DFT results

cubic HfO₂ (at 4 GPa) was studied in PBE, where its calculated lowest direct bandgap equals 3.839 eV. Experiment gives HfO2 (phase not stated) at ambient pressure a smallest direct gap of 5.9 eV.
Within r2SCAN, ordered ZnSn₀.₅Ge₀.₅O₃ (No. 146) (+2% biaxial strain in the (0001) plane) is found to have a calculated lowest direct bandgap of 2.017 eV.
Within LDA (VWN), BiSi₃ (No. 229) is found to have a D(E) averaged from about 0.2 eV below to about 0.2 eV above E_F of 0.553 states/eV per atom.
Ga₆AlAs₆Sb (No. 8) (-0.8% biaxial strain in the (001) plane) was studied in PBEsol, where its electron band mass equals 0.03 m₀.
Within Stillinger-Weber (force field), wurtzite ZnS (started as wurtzite) is found to have a second-order elastic constant C44 of 20.39 GPa. Measurements on it find a C44 of 28.6 GPa.
Within PBE, La₃YN (No. 221) is found to have a formation enthalpy of -0.5 eV per atom.
ordered WS₁.₇₅Se₀.₂₅ (No. 6) (-0.5% uniaxial strain along [010]) was studied in rev-vdW-DF2, where its calculated lowest direct bandgap equals 1.341 eV.
LuNiP (F-43m) was studied in r2SCAN, where its bulk elastic modulus equals 128 GPa.
Within MACE-MPA-0 (machine-learned potential), Na₂Mn₃NbO₈ (No. 166) (remark: not the ground state) is found to have a V/N of 13 Å^3/atom.
BaPd₂PAs (No. 99) was studied in PET-MAD-S 1.6 (machine-learned potential), where its V/N equals 22 Å^3/atom.
ordered Ta₀.₂₅Nb₀.₇₅C (No. 187) (+1.6% biaxial strain in the (0001) plane) was studied in r2SCAN (remark: doubtful), where its D(E) averaged from about 0.2 eV below to about 0.2 eV above E_F equals 0.443 states/eV per atom.
Within PET-MAD-S 1.6 (machine-learned potential), SnPbGa2P2As2 (Cm) is found to have a lowest ω_opt(Γ) (< 0 if imaginary) of 17.57 cm⁻¹.
KBiO2 (P4mm) was studied in vdW-DF-cx, where its electron band mass equals 0.38 m₀.
Within LDA, W2S3Se (P-3m1) (remark: doubtful: it includes the strain energy of another functional's geometry) is found to have a configurational energy (P3m1 ordering taken as zero) of 1.106 meV/atom.
Within r2SCAN+D3(BJ), Se (P3121) (+1.5% uniaxial strain along [0001]) (remark: doubtful: it relaxed to a cell whose proportions differ from the given one's by over 8%) is found to have an electron band mass of 0.20 m₀.
A free-standing 2D crystal of LaYTe₆ (+3% biaxial strain in its plane) was studied in PBEsol, where its E_vac − E_F equals 5.2 eV.
Within PBE, W₂TeO₉ (No. 164) (remark: doubtful) is found to have a m_h* (harmonic average over directions) of 1.551 m₀.
Within PBE, RbCuScN2 (P-4m2) is found to have a V/N of 19 Å^3/atom.
Within PBEsol, Ru₂HgSi (No. 123) (-1.2% uniaxial strain along [110]) is found to have a mean lateral strain ε_lat of 0.445 %.
LuAg₂FeO₄ (No. 12) was studied in PBE (remark: doubtful: the gap is so narrow that the bands may be inverted), where its electron band mass equals 1.13 m₀.
Within PET-OMat-S (machine-learned potential), rock-salt ScS (Fm-3m) (+4.5% biaxial strain in the (111) plane, other dimensions held) is found to have a ΔE vs. the undeformed cell of 43.36 meV/atom and an average in-plane stress (tensile positive) of 7.891 GPa.
Within PBEsol, Nb₆CP₅ (No. 10) (at 9 GPa) is found to have a D(E) averaged from about 0.4 eV below to about 0.4 eV above E_F of 0.548 states/eV per atom.
Ni₃Sn₂Sb₂ (No. 8) was studied in MACE-MPA-0 (machine-learned potential) (remark: without LO-TO splitting), where its highest phonon wavenumber at q = 0 (without LO–TO splitting) equals 219 cm⁻¹.
WS₂ (No. 194) (-0.75% uniaxial strain along [1-100]) was studied in PET-OMat-S+D3(BJ) (machine-learned potential), where its ΔE vs. the undeformed cell equals 0.709 meV/atom and its stress along the uniaxial loading direction (positive for tension) equals -1.705 GPa.